Calculated properties

GGA-PBE gives ScBN2 (P3m1, #156) an average volume per atom of 10.1 A^3/atom.

GGA-PBE gives Ta3FeB8 (P6/mmm, #191) an average volume per atom of 8.7 A^3/atom.

GFN1-xTB (tight binding) gives In3BN4 (Pm) an average volume per atom of 14.3 A^3/atom.

GGA-PBE predicts that ordered CdS0.6Se0.4 (Cm, #8) has an average volume per atom of 27.4 A^3/atom.

PET-OMAD-S (machine-learned potential) predicts that Cd2SSe (P4/mmm) has an average volume per atom of 21.1 A^3/atom.

PW91 predicts that rock-salt NbC (Fm-3m) has an average volume per atom of 11.3 A^3/atom. When it is measured, the volume is 11.16 Å³/atom (diffraction).

LAK predicts that GeBiSbS4 (I-4m2, #119) has an average volume per atom of 25.4 A^3/atom.

PET-OMAD-S (machine-learned potential) gives TiMoN (Fdd2, #43) an average volume per atom of 11.9 A^3/atom.